Simulation summary

HSE06+D3 predicts that alpha-oxygen (O) (C2/c symmetry prior to optimization) has a cell volume per atom of 18.7 Å3/atom.

DFT-PBEsol predicts that Sc₃SiCP₂N (Pm) has a ΔH_f of -0.96 eV/atom.

HSE12s predicts that Ti5Fe (Cmmm) has a computed band gap E_g of 0.00 eV.

r²SCAN+D3(BJ) gives TiWS₂Se₂ (P-3m1) (at the lattice parameters of NbWS₂Se₂) a bulk modulus B_0 of 50 GPa.

DFT (r2SCAN) predicts that Mg2Cd3Te5 (I-4m2) has a cell volume per atom of 34.7 Å3/atom.

DFT-PBEsol predicts that MgTaRuAu (F-43m) (remark: doubtful: the cell is unstable against strain in DFT) has an elastic modulus C11 of 175.2 GPa, an elastic modulus C12 of 191.1 GPa and an elastic modulus C44 of 68.13 GPa.

DFT (r2SCAN) predicts that Pt3Cu3Ga2 (Pmmm) has a ρ of 13.97 g/cm^3, a mean nearest-neighbor separation of 2.628 Å, a cell length a of 3.879 Å, a cell parameter along the b axis of 3.915 Å, a cell length c of 7.163 Å and an average nearest-neighbor distance at the 12-coordinate Pt site of 2.686 Å.

PET-OMAD-S (machine-learned potential) predicts that SrHgAs (P-6m2) has a ΔH_f of -0.64 eV/atom.

PET-OMAD-S (machine-learned potential) predicts that Hf₃Pt₄ (I4/mmm) has a bulk modulus B_0 of 161 GPa.

rev-vdW-DF2 predicts that Ta₅S₈ (C2/m) has a cell volume per atom of 17.9 Å3/atom.

hybrid DFT (HSE06) predicts that MnZr₃O₈ (R-3m) has a magnetic moment per atom of 0.25 Bohr magnetons per atom.

MACE-MPA-0 (machine-learned potential) predicts that MgTaCo₂ (Fm-3m) (at the lattice parameters of MgTaRu₂) has a shear modulus (VRH average) of 54.97 GPa, a VRH Young's modulus of 139.6 GPa, an elastic modulus C11 of 162.4 GPa, an elastic modulus C12 of 70.29 GPa, an elastic modulus C44 of 61.86 GPa and a Poisson's ratio (Voigt–Reuss–Hill average) of 0.270.

evGW@r²SCAN predicts that In₄Al₂P₃Sb₂As (R3) ((10-10) plane strained biaxially by -2.25%) has a computed band gap E_g of 0.48 eV.

DFT (LDA) gives RbKNaAs (P63mc) (remark: doubtful: the gap is so narrow that the bands may be inverted) a hole effective mass m_h* harmonically averaged over directions of 0.847 m_e.

r²SCAN+SOC gives Co₂InGe (Fm-3m) a magnetic moment per atom of 0.41 Bohr magnetons per atom.

DFT-PBEsol gives CeCoSb₂ (P4/nmm) ((110) plane strained biaxially by -0.8%) an out-of-plane strain normal to (110) of 0.419 %.

hybrid DFT (HSE06) gives ScBi₃Ru₂O₉ (C2/m) a cell volume per atom of 13.1 Å3/atom.

PBEsol+D3(BJ) predicts that Hg2Zn5S7 (I-4m2) (-3% biaxial strain in the (001) plane, other dimensions held) has a computed band gap E_g of 1.07 eV.

DFT (LDA) gives gamma′-TiCo₃ (remark: doubtful) a cell volume per atom of 10.6 Å3/atom. Experimentally, TiCo3 (Pm-3m) has a volume of 11.38 Å³/atom (diffraction).

rVV10 gives C6H4N2Se (P21/c) (remark: doubtful) a hole effective mass m_h* harmonically averaged over directions of 3.438 m_e.

optB86b-vdW gives Ba2TaTiO6 (P4/mmm) (remark: doubtful: it includes the strain energy of another functional's geometry) a ΔH_f of -3.32 eV/atom.

MACE-MPA-0 (machine-learned potential) predicts that Mg₂SnGeP₄ (I-4) has an elastic modulus C44 of 34.76 GPa, a Poisson's ratio (Voigt–Reuss–Hill average) of 0.350, a polycrystalline longitudinal sound velocity of 5.792 km s⁻¹, a transverse sound velocity v_t of the polycrystalline aggregate of 2.780 km s⁻¹ and a Θ_D (elastic) of 323.7 K.

PET-MAD-S 1.6 (machine-learned potential) predicts that Hf₃Zr₃CoBi₂ (P-62m) ((0001) in-plane biaxial strain of +1%, no out-of-plane cell relaxation) has a total energy per atom referenced to zero strain of 3.443 meV atom⁻¹ and a mean in-plane stress (negative in compression) of 2.500 GPa.

TASK predicts that Sr₂CaBi₂ (Cmc2₁) ((001) plane strained biaxially by +2%) has a computed smallest direct gap of 1.204 eV.